DFT results

HSE06 gives CsRhF₆ (space group R3̄) a formation energy of -1.95 eV per atom.
mBEEF gives Nb₄Ir₄Ga₂BiSb (space group I4̄) a formation energy of -0.61 eV per atom.
mBEEF gives ScZrRuIr (space group F4̄3m) a formation energy of -0.91 eV per atom.
BLYP gives LiHfRhPb (space group F4̄3m) a formation energy of -0.45 eV per atom.
HSE06 gives Y₃Lu₅O₄ (space group C2) a formation energy of -1.89 eV per atom.
LDA gives TeOF₂ (space group Pca2₁) (remark: doubtful: it includes the strain energy of another functional's geometry) a formation energy of -1.90 eV per atom.
PBEsol predicts that Al₃P₂N (space group P4̄m2) has a formation energy of -0.69 eV per atom.
PET-OMAD-S (machine-learned potential) predicts that In3P2Sb (space group Cm) has a formation energy of -0.12 eV per atom.
HSE06 predicts that Ba3InO (space group Pm-3m) has a formation energy of -1.26 eV per atom.
PBEsol gives TiCoAg (space group I4mm) a formation energy of -0.11 eV per atom.
N12 gives BeCd₃SeTe₃ (space group R3m) a formation energy of -0.27 eV per atom.
WC gives ordered Mg₀.₅Hg₀.₅S (space group R3̄m) a formation energy of -0.80 eV per atom.
PBEsol gives ScAsO₄ (scandium arsenate) (space group Cmmm) a formation energy of -2.19 eV per atom.
LDA gives CsI₃ (cesium triiodide) (space group R3̄m) a formation energy of -1.34 eV per atom. When CsI3 (Pnma) is measured, the formation enthalpy is -361.9 kJ/mol (298.15 K, National Bureau of Standards evaluation of measurements).
rVV10 predicts that CdSnGe₂O₆ (space group R3) (remark: doubtful: it relaxed to a cell whose proportions differ from the given one's by over 8%) has a formation energy of -1.52 eV per atom.
rVV10 predicts that Po₃Se₂S₄ (space group P1) has a formation energy of -0.08 eV per atom.
HSE06 gives AlNbO₄ (aluminum niobate) (space group P2/c) a formation energy of -2.91 eV per atom.
PBEsol predicts that Sc₂NaCuO₄ (space group R3̄m) (1 + 1 superlattice) has a formation energy of -2.56 eV per atom.
PET-MAD-S 1.6 (machine-learned potential) predicts that ZrNbCGe (space group P-3m1) has a formation energy of -0.78 eV per atom.
HSE06 gives SrYInSnO₆ (space group R3) a formation energy of -2.43 eV per atom.
PBEsol predicts that CaRh₃SiGe (space group P6̄m2) has a formation energy of -0.83 eV per atom.
SCAN predicts that RbGaF₃ (space group P1̄) (remark: doubtful: it includes the strain energy of another functional's geometry) has a formation energy of -2.78 eV per atom.
LAK gives LuCuO₂ (space group P6₃/mmc) (remark: doubtful: it includes the strain energy of another functional's geometry) a formation energy of -2.69 eV per atom.
r²SCAN gives Na₃ClBr₂ (space group P3̄m1) a formation energy of -1.96 eV per atom.